With PBEsol, we obtain for CoFe₂Ge in P4/mmm a DOS near EF (about ±0.2 eV) of 0.878 states/eV per atom, an avg. Fermi velocity vF of 1.863 10⁵ m/s, a spin polarization near the Fermi level of -60.93 %, an elastic tensor component C11 of 236.5 GPa, an elastic tensor component C12 of 240.5 GPa and an elastic tensor component C13 of 160.9 GPa.
With PET-MAD-S 1.6+D3(BJ) (machine-learned potential), we obtain for α-HgS an atomic volume of 23.9 Å3/atom. Measurements on it find a volume of 23.55 Å³/atom (diffraction).
With LDA, we obtain for RhIrNi2Al4 in Pmm2 a DOS near EF (about ±0.2 eV) of 0.399 states/eV per atom.
Calculations on Ge₅Si₂ in R3m (under 4.5 GPa) with PBEsol yield a theoretical lowest direct band-gap energy E_dir of 0.538 eV.
With HSE06, we obtain for AgNaIn2Se4 in I-42m an average electron effective mass of 0.15 m₀.
With MACE-MPA-0 (machine-learned potential), we obtain for MoBaPO₆ in P312 a modulus of rigidity (Hill average) of 40.05 GPa, a VRH-averaged elastic modulus E of 105.6 GPa, an elastic tensor component C11 of 219.9 GPa, an elastic tensor component C12 of 120.8 GPa, an elastic tensor component C13 of 39.26 GPa and an elastic tensor component C33 of 117.1 GPa.
Calculations on W₇Ta in C2/m (-1.6% strain applied along the [100] axis) with HSE06 yield an atomic volume of 15.9 Å3/atom.
With PBEsol, we obtain for Ti2W2CoPt3Si8 in C2/m (at 8 GPa) a DOS near EF (about ±0.4 eV) of 0.440 states/eV per atom.